DFT results

crystal  space group  case  method  remark  result  lab value
NbMoSi  Fmmm  -  HSE06 hybrid DFT  -  mean atomic volume 15 Å³/atom  -
LiBaSeH  P4/nmm, No. 129  -  r2SCAN meta-GGA  -  CBM effective mass 0.41 m0  -
Sc<sub>3</sub>Zr  P4/mmm, No. 123  -  DFT (PBEsol)  -  E<sub>form</sub> 0.0 eV per atom  -
LiLaSTe  P3m1, No. 156  -  HSE06 hybrid DFT  -  lowest q = 0 optical phonon frequency ν<sub>opt</sub> (minus sign if imaginary) 85.60 cm^-1  -
beta-Cu2HgI4  I-42m  -  PET-MAD-S 1.6 (machine-learned potential)  -  lowest q = 0 optical phonon frequency ν<sub>opt</sub> (minus sign if imaginary) 39.37 cm^-1  -
NbNi2  Cmcm  +0.8% biaxial strain in the (001) plane  HSE06 hybrid DFT  without LO-TO splitting  maximum zone-center phonon frequency (no LO-TO splitting) 248 cm^-1  -
CaBO<sub>3</sub>  P1, No. 1  -  MACE-MPA-0 (machine-learned potential)  -  lowest q = 0 optical phonon frequency ν<sub>opt</sub> (minus sign if imaginary) 99.40 cm^-1  -
FePtNi<sub>4</sub>  P2/m, No. 10  -  PET-OMat-S (machine-learned potential)  -  highest zone-center phonon frequency of the computed cell 270.3 cm^-1  -
Y<sub>2</sub>HfO<sub>5</sub>  Cmcm, No. 63  in the La<sub>2</sub>HfO<sub>5</sub> lattice  HSEsol+SOC  -  calculated VBM–CBM gap 5.2 eV  -
Sc<sub>2</sub>TiN  Immm, No. 71  -  SG4  -  mean atomic volume 17 Å³/atom  -
YSi2  P6/mmm  +2.4% uniaxial strain along [1-100]  r2SCAN meta-GGA  -  mean atomic volume 19 Å³/atom  unstrained YSi2 (P6/mmm): volume = 17.71 Å³/atom (diffraction)
CdBePH  P3m1, No. 156  -  DFT (PBEsol)  without LO-TO splitting  maximum zone-center phonon frequency (no LO-TO splitting) 1335 cm^-1  -
KLuSe<sub>2</sub>  P-3m1, No. 164  +1% (10-10) biaxial strain  DFT (PBEsol)  -  calculated minimum direct band gap 2.234 eV  -
GaSF  R3m, No. 160  at a pressure of 8 GPa  BEEF-vdW  -  lowest q = 0 optical phonon frequency ν<sub>opt</sub> (minus sign if imaginary) 115.7 cm^-1  -
NiCo<sub>3</sub>  Pm-3m, No. 221  in the MoCo<sub>3</sub> lattice  PET-OMat-S (machine-learned potential)  -  lowest q = 0 optical phonon frequency ν<sub>opt</sub> (minus sign if imaginary) 153.0 cm^-1  -
CuAlTe2  I-42d  -  PBEsol+U  -  mean atomic volume 27 Å³/atom  -
ZrNbWPd  Immm  +2% uniaxial strain along [010]  r2SCAN meta-GGA  -  N(E) within ~0.2 eV of E<sub>F</sub> 0.813 states/eV per atom; strain-induced change in total energy 3.225 meV/atom; σ<sub>uniaxial</sub> (tensile > 0) 2.688 GPa  -
Sc3C2  R-3m  -  SevenNet-0 (machine-learned potential)  without LO-TO splitting  maximum zone-center phonon frequency (no LO-TO splitting) 624 cm^-1  -
zinc-blende InN  -  -3% (110) biaxial strain  vdW-DF3-opt1  without LO-TO splitting  maximum zone-center phonon frequency (no LO-TO splitting) 476 cm^-1  InN (F-43m): highest zone-centre phonon = 457 cm⁻¹ (film, Raman scattering)
ZrTiSi<sub>2</sub>O<sub>8</sub>  Immm, No. 71  -  DD-RSH-CAM+SOC  -  calculated VBM–CBM gap 4.2 eV  -
Lu<sub>10</sub>CuAu  I4/mmm, No. 139  ε_[001] = +1.2%, uniaxial  HSE06 hybrid DFT  -  calculated VBM–CBM gap 0.0 eV  -
Ni<sub>5</sub>AuSn<sub>6</sub>  R-3, No. 148  at a pressure of 12 GPa  PET-OMat-S (machine-learned potential)  -  lowest q = 0 optical phonon frequency ν<sub>opt</sub> (minus sign if imaginary) 67.05 cm^-1  -
KSbTe2  P4mm  -  sX-LDA  -  calculated VBM–CBM gap 0.3 eV  -
YScO<sub>2</sub>S  P4mm, No. 99  -  SevenNet-l3i5+D3(BJ) (machine-learned potential)  -  E<sub>form</sub> -3.2 eV per atom  -
NbAgCu<sub>4</sub>  F-43m, No. 216  -  DFT (PBEsol)  -  mean atomic volume 13 Å³/atom  -
YV<sub>2</sub>Ge<sub>2</sub>  I4/mmm, No. 139  -  DFT (PBEsol)  without LO-TO splitting  maximum zone-center phonon frequency (no LO-TO splitting) 301 cm^-1  -
Sn<sub>5</sub>Ge<sub>4</sub>Si<sub>3</sub>  Cm, No. 8  -  r2SCAN meta-GGA  -  lowest q = 0 optical phonon frequency ν<sub>opt</sub> (minus sign if imaginary) 30.39 cm^-1  -
ZnZrNi<sub>2</sub>  P4/mmm, No. 123  in the MgZrNi<sub>2</sub> lattice  SevenNet-l3i5 (machine-learned potential)  without LO-TO splitting  maximum zone-center phonon frequency (no LO-TO splitting) 154 cm^-1  -
Ti<sub>2</sub>PtN  R-3m, No. 166  -  DFT (PBEsol)  without LO-TO splitting  maximum zone-center phonon frequency (no LO-TO splitting) 620 cm^-1  -
Ca4SSe3  Cmmm  -  r2SCAN+D4  -  calculated minimum direct band gap 2.533 eV  -
Sr2SCl2  P-3m1  -  rev-vdW-DF2  -  lowest q = 0 optical phonon frequency ν<sub>opt</sub> (minus sign if imaginary) 77.76 cm^-1  -
Zr<sub>2</sub>C  R-3m, No. 166  -  r2SCAN meta-GGA  -  electron-phonon resistivity at 300 K 26 uOhm cm  -